DFT results

Ga4Te3Se (space group P3m1) was studied in PBE+D3, where its volume equals 29.6 Å³/atom.
Within GGA-PBEsol, rhombohedral In4Al3P3As4 (space group R3m) (+0.5% isotropic strain within the (0001) plane) is found to have a lattice constant a of 4.138 Å, a unit-cell parameter c of 70.42 Å, a ρ of 4.451 g/cm3, a mean distance to the closest neighbouring atom of 2.472 Å, a min. As–1NN distance of 2.504 Å and a longest center-to-vertex distance in the As coordination polyhedron of 2.636 Å.
FeCoZnSi (space group F-43m) (at 9 GPa) was studied in GGA-PBE, where its lattice constant a equals 5.683 Å, its ρ equals 7.537 g/cm3, its mean distance to the closest neighbouring atom equals 2.461 Å, its min. Co–1NN distance equals 2.461 Å, its longest center-to-vertex distance in the Co coordination polyhedron equals 2.461 Å and its relative volume variation equals -5.242 %.
Within SevenNet-l3i5 (machine-learned potential), orthorhombic Na2CrO2 (space group Immm) is found to have an arithmetic mean of the Voigt and Reuss shear moduli of 27.45 GPa, a VRH Young's modulus of 70.48 GPa, a Hill-averaged Poisson ratio of 0.284, a polycrystalline longitudinal sound velocity of 5.421 km/s, an aggregate shear-wave velocity V_S of 2.979 km/s and a θ_D^el of 410.6 K.
Within PET-OMat-S (machine-learned potential), orthorhombic ordered W0.5Mo0.5O3 (space group Pmma) (shear strain of +3.6% between the [100] and [001] directions) is found to have an elastic strain energy of 3.257 meV per atom and a shear stress τ of 2.029 GPa.
Ge3Si (space group C2/m) (-1% biaxial strain in the (001) plane) was studied in PET-MAD-S 1.6 (machine-learned potential), where its frequency of the lowest Γ-point optical mode (negative values denote imaginary frequencies) equals 67.06 cm^-1.
Within GGA-PBE, hexagonal PrAuCd (space group P63/mmc) is found to have a calculated E_g of 0.00 eV.
As measured, unstrained ZnSe (F-43m) has a static permittivity of 9.1 (unclamped). Within GGA-PBE, zinc-blende ZnSe (space group F-43m) (+2% biaxial strain in the (111) plane) (remark: doubtful) is found to have a static relative permittivity of 11.4.
An atomically thin sheet of GaS was studied in DFT-LDA, where its ionization energy equals 6.41 eV.
hexagonal FeCo2 (space group P-6m2) (at p = 8 GPa) was studied in GGA-PBEsol (remark: doubtful), where its volume equals 9.8 Å³/atom.
Within GGA-PBEsol, PtNiGe2 (space group Pmc21) (-2.4% uniaxial strain along [010]) is found to have a calculated E_g of 0.00 eV.
Within DFT-LDA, orthorhombic ordered In0.75Ga0.25Se (space group Cmmm) is found to have a density of states within about 0.2 eV of the Fermi energy of 0.379 states/eV per atom.
Ag2CuAl9 (space group P4/mmm) (+0.8% biaxial strain in the (001) plane) was studied in r2SCAN meta-GGA, where its lattice constant a equals 4.017 Å, its unit-cell parameter c equals 11.89 Å, its ρ equals 4.519 g/cm3, its mean distance to the closest neighbouring atom equals 2.795 Å, its min. Ag–1NN distance equals 2.840 Å and its longest center-to-vertex distance in the Ag coordination polyhedron equals 2.861 Å.
Within GGA-PBEsol, monoclinic YGaAl6N8 (space group C2/m) is found to have a directionally averaged hole effective mass (harmonic mean) of 0.510 m_0.
orthorhombic SnGeSi2O8 (space group Imm2) was studied in SevenNet-l3i5 (machine-learned potential), where its ΔE_f equals -2.01 eV/atom.
In experiments on CeO2 (Fm-3m), the volume is 13.18 Å³/atom (298 K, diffraction). ceria (CeO2) was studied in GGA-PBEsol, where its volume equals 13.3 Å³/atom.